DFT results

With r2SCAN+U, we obtain for MnSb2O6 in P-31m a volume of 12.2 Å³/atom. Experimentally, it has a volume of 12.16 Å³/atom (298 K, diffraction).
Calculations on LuAsSe in P4/nmm, #129 with rev-vdW-DF2 yield a formation energy of -1.38 eV/atom.